Formula & Space group & Case & Functional & Remark & Result & experiment \\
\hline
PbS$_{2}$Zn & R-3m, No. 166 & - & PBEsol+D3(BJ) & - & formation energy per atom -0.61 eV/atom & - \\
Au$_{5}$K & P6/mmm, No. 191 & - & r2SCAN & - & formation energy per atom -0.25 eV/atom & - \\
PrGa2Al2 & I4/mmm & - & PBE & - & formation energy per atom -0.49 eV/atom & - \\
C3Si & P-4m2 & - & PBEsol & - & volume per atom 7.9 A^3/atom & - \\
1T-manganese ditelluride & - & - & r2SCAN & doubtful: it includes the strain energy of another functional's geometry & total-energy difference E − E_Pa-3 -101.9 meV per atom & - \\
MnCoFe2 & C2/m & +1.12% shear strain between [100] and [010] & PBEsol & doubtful & average DOS within approximately ±0.2 eV of the Fermi level 1.575 states/eV per atom; average electron speed at the Fermi level 2.476 10⁵ m/s; spin polarization around the Fermi energy 1.45 %; highest spin moment of any atom 1.248 Bohr magnetons; E(ε) − E(0) 0.433 meV per atom; shearing stress 1.198 GPa & - \\
GeNi$_{6}$Si & P4/mmm, No. 123 & under uniaxial strain of +2% in the [001] direction, other dimensions fixed & PBE & - & average nearest-neighbor distance 2.496 Å; minimum first-shell distance around Si 2.492 Å; longest Si–X distance (X = first-shell neighbor) 2.505 Å & - \\
Br$_{6}$Cs$_{2}$PbZn & P4/mmm, No. 123 & - & r2SCAN & - & volumetric mass density 4.663 g/cc; average nearest-neighbor distance 2.931 Å; lattice parameter a 5.768 Å; unit-cell edge length c 10.89 Å; average distance from the Zn site to its 6 nearest neighbors 2.734 Å & - \\
As$_{3}$Bi$_{5}$ & R3m, No. 160 & keeping the Sb$_{5}$As$_{3}$ lattice & PBE & doubtful & average DOS within approximately ±0.2 eV of the Fermi level 0.131 states/eV per atom & - \\
Ag$_{3}$Al$_{5}$ & P4/mmm, No. 123 & +1% (001) biaxial strain & LDA & - & calculated E$_{gap}$ 0.00 eV & - \\
IrRuSi$_{2}$ & Pmn2$_{1}$, No. 31 & - & MACE-MPA-0 (machine-learned potential) & - & volume per atom 14.0 A^3/atom & - \\
NbTa5C6 & P-3m1 & - & PET-OMAD-S (machine-learned potential) & - & minimum optical phonon frequency ω$_{min}$ at the Γ point (imaginary modes negative) 68.60 cm⁻¹ & - \\
Cl$_{6}$NiTi & R3, No. 146 & (0001) biaxial strain, ε$_{∥}$ = +3%, ε$_{⊥}$ = 0 & rev-vdW-DF2 & - & magnetization M 0.25 μ_B/atom & - \\
WN$_{2}$ (tungsten dinitride) & Fd-3m, No. 227 & +3% strain applied along the [001] axis & PBEsol & - & volume per atom 25.7 A^3/atom & unstrained WN2 (R-3m): volume = 13.18 Å³/atom (diffraction) \\
MoB & I41/amd & - & PBEsol & - & volume per atom 10.2 A^3/atom & volume = 10.23 Å³/atom (diffraction) \\
GeSc2Te4 & I-4m2 & - & PET-MAD-S 1.6 (machine-learned potential) & - & minimum optical phonon frequency ω$_{min}$ at the Γ point (imaginary modes negative) -69.91 cm⁻¹ & - \\
GeP$_{2}$Pb & P3m1, No. 156 & - & r2SCAN & doubtful: it includes the strain energy of another functional's geometry & formation energy per atom 0.06 eV/atom & - \\
GeMoSi$_{5}$W$_{2}$ & Cm, No. 8 & - & PBE & - & volume per atom 14.0 A^3/atom & - \\
Fe$_{2}$HfO$_{6}$Sr & R3, No. 146 & +1% (0001) biaxial strain & mBJ & - & highest spin moment of any atom 4.033 Bohr magnetons & - \\
cesium-I & - & - & PBE+D3(BJ) & - & average DOS within approximately ±0.2 eV of the Fermi level 1.130 states/eV per atom; average electron speed at the Fermi level 6.298 10⁵ m/s & - \\
Pd3Ni5Si8 & Cm & - & PBEsol & - & calculated E$_{gap}$ 0.00 eV & - \\
hcp scandium & - & - & PBEsol & - & average DOS within approximately ±0.2 eV of the Fermi level 1.913 states/eV per atom; average electron speed at the Fermi level 2.451 10⁵ m/s & - \\
GaN$_{3}$Sc$_{2}$ & P-3m1, No. 164 & +2.4% (0001) biaxial strain & rev-vdW-DF2 & - & calculated minimum direct band gap 2.030 eV & - \\
Ga$_{2}$Lu$_{3}$Mn$_{3}$Si & P-6, No. 174 & spin-polarized, FM & PBE & - & magnetization M 0.87 μ_B/atom & - \\